KYS2 [P-3m1] by HSE06 => calculated band gap Eg 3.4 eV; vs measured: KYS2 (R-3m): optical gap 4.01 eV (at room temperature, from photoluminescence excitation spectra, on an Eu-doped single crystal)
BaGaNi [P-6m2] by HSE06 => calculated band gap Eg 0.0 eV
ZrNb3C2N2 [P3m1], on the lattice of TaNb3C2N2 by HSE06 => calculated band gap Eg 0.0 eV
zinc-blende AsB, biaxially strained by -1% in the (110) plane by HSE06 => calculated band gap Eg 1.7 eV; vs measured: unstrained AsB (zincblende, F-43m): band gap 1.82 eV
W2RuNi [Pmm2], -1% uniaxial strain along [001] by AM05 => calculated band gap Eg 0.0 eV
AgInNa2Se2 [P-6m2], fixed Na2AgAuSe2 cell by HSE06 => calculated band gap Eg 0.0 eV
VMoSe3Te [P3m1], on the lattice of TaMoSe3Te by PBEsol+SOC => calculated band gap Eg 0.0 eV
F2OSc2Se [R-3m] by r²SCAN => calculated band gap Eg 1.9 eV